Mg<sub>2</sub>Pd (space group P-3m1, #164) by MS1 → volume 17.4 Å³/atom
Ta<sub>2</sub>Ti<sub>3</sub>C<sub>2</sub>N<sub>3</sub> (space group P-6m2, #187) by GGA-PBEsol → volume 10.3 Å³/atom
Hf<sub>2</sub>CoN (space group Cmcm, #63), -2.4% uniaxial strain along [010] by r²SCAN → volume 13.7 Å³/atom
CdPbSSe (space group P-6m2, #187) by DFT-LDA → volume 23.4 Å³/atom
Sn<sub>2</sub>S<sub>3</sub>Te (space group C2/m, #12) by HSE06+D3(BJ) → volume 24.5 Å³/atom
MgHN (space group Ama2) by PET-MAD-S 1.6 (machine-learned potential) → volume 9.5 Å³/atom [measured: MgHN (P6/m): volume = 11.87 Å³/atom (300 K, diffraction)]
NiAuIn<sub>4</sub> (space group P4/mmm, #123) by OFR2 → volume 21.1 Å³/atom
RbZnAlBr<sub>6</sub> (space group P312, #149) by r²SCAN → volume 33.0 Å³/atom
TiW<sub>2</sub> (space group Fd-3m, #227) by MS1 → volume 17.0 Å³/atom
hcp aluminum, +0.8% uniaxial strain along [0001] by vdW-DF2 → volume 17.6 Å³/atom [measured: unstrained Al (Fm-3m): volume = 16.41 Å³/atom (diffraction)]
Sn2PtTe6 (space group P-3m1) by rev-vdW-DF2 → volume 30.3 Å³/atom
CdZn4Se4Te (space group R3m), +0.8% biaxial strain in the (11-20) plane by HSE → volume 25.6 Å³/atom
MgCu<sub>2</sub>Al (space group C2/m, #12) by DFT-LDA → volume 13.3 Å³/atom
Ga3AlN3As (space group Pm), +1.2% biaxial strain in the (001) plane by SevenNet-0 (machine-learned potential) → volume 14.2 Å³/atom
Sr<sub>2</sub>Ir<sub>2</sub>GaSi (space group P4mm, #99) by DFT-LDA → volume 21.8 Å³/atom
CaZr<sub>2</sub>Pt<sub>3</sub> (space group P4/mmm, #123) by MACE-MPA-0 (machine-learned potential) → volume 20.3 Å³/atom
Y<sub>5</sub>InN<sub>6</sub> (space group P2/m, #10) by GGA-PBEsol → volume 14.0 Å³/atom
TiCoSi (space group P4/nmm, #129) by r²SCAN → volume 13.1 Å³/atom
ZrMoZn<sub>4</sub> (space group F-43m, #216) by rMS-RPBEl → volume 15.0 Å³/atom
PdCuGa2 (space group P4/mmm) by MACE-MPA-0 (machine-learned potential) → volume 14.4 Å³/atom
Mn<sub>2</sub>CuMoO<sub>6</sub> (space group R3, #146) by r²SCAN (remark: doubtful) → volume 11.1 Å³/atom
WO2 (space group Fm-3m), at 15 GPa by DFT-LDA → volume 9.1 Å³/atom [measured: WO2 (P21/c) at ambient pressure: volume = 11.09 Å³/atom (diffraction)]
ilmenite-type calcium stannate by rigid-ion Morse (force field) → volume 13.4 Å³/atom [measured: volume = 13.29 Å³/atom (diffraction)]
InHSe (space group P-1, #2) by r2SCAN+D3(BJ) → volume 24.6 Å³/atom
Ca<sub>3</sub>Mg<sub>3</sub>In<sub>2</sub> (space group P-62m, #189) by PET-OMAD-S (machine-learned potential) → volume 28.6 Å³/atom
FeNi<sub>5</sub>Te<sub>6</sub> (space group R-3, #148) by SevenNet-0 (machine-learned potential) → volume 18.4 Å³/atom
WCoIrRh (space group I-4m2, #119) by PET-OMat-S (machine-learned potential) → volume 13.8 Å³/atom
purple plague (AuAl<sub>2</sub>) by HSE → volume 18.2 Å³/atom [measured: volume = 18.00 Å³/atom (diffraction)]
Cd2Be3S2Te3 (space group R3m) by PET-OMAD-S+D3(BJ) (machine-learned potential) → volume 22.3 Å³/atom
BaSrGa (space group F-43m, #216) by r²SCAN → volume 42.2 Å³/atom
Ga<sub>3</sub>Al<sub>2</sub>AsBi<sub>4</sub> (space group Imm2, #44) by r²SCAN → volume 30.1 Å³/atom
GeO<sub>2</sub> (germanium dioxide) (space group I-4m2, #119) by r²SCAN → volume 17.1 Å³/atom [measured: GeO2 (P42/mnm): volume = 9.21 Å³/atom (diffraction)]